Calculated properties

1. Ti$_2$Ag [I4/mmm]: PBE E$_f$ -0.07 eV atom⁻¹; vs lab value: formation enthalpy = -6.901 kJ/mol, or -0.02384 eV/atom (powder, direct synthesis calorimetry)
2. Ga3Ge2 [R-3m]: PBE cell volume per atom 19.2 Å3/atom
3. TaWMoP$_3$ [P3m1], (11-20) facet, 9.7 Å film: PBEsol mean distance to the closest neighbouring atom 2.419 Å, distance between the top and bottom atomic planes of the slab 8.351 Å, minimum distance between any two atoms 2.351 Å
4. defect chalcopyrite CdAl2Te4 [I-4], neutral Te-on-Al antisite (site 1 of 2), 35-atom cell, from the pure elements: PBE energy of formation 2.72 eV
5. HfSnSe$_4$ [C2/m], 2D form, 2 layers: LDA electron affinity (EA) 5.49 eV
6. scheelite HfGeO$_4$, neutral antisite Ge on the Hf sublattice, 24-atom cell, from the pure elements: PBEsol (remark: doubtful: it includes the strain energy of another functional's geometry) energy of formation 8.21 eV
7. BiAlO3 [C2/m], (100) surface, 11.8 Å film: HSE06@PBE calculated electronic band gap 3.66 eV
8. AlBAs$_2$ [R3m], (11-20) facet, 5.5 Å film: LAK VBM depth below vacuum 4.41 eV
9. Cs$_4$SnPb$_3$I$_{12}$ [Pm]: PET-OMat-S (machine-learned potential) compression modulus 9 GPa
10. In$_2$AlAsSb$_2$ [P3m1], (11-20) facet, 8.8 Å film: PBEsol calculated lowest direct band-gap energy E$_{dir}$ 1.062 eV
11. alpha-Al2O3 [R-3c]: PBEsol calculated electronic band gap 5.76 eV; vs lab value: band gap = 9.0 eV (sapphire)
12. WMoSe$_4$ [C2/m], neutral antisite W on the Se sublattice (site 4 of 4), 24-atom cell, from the pure elements: rev-vdW-DF2 energy of formation 5.70 eV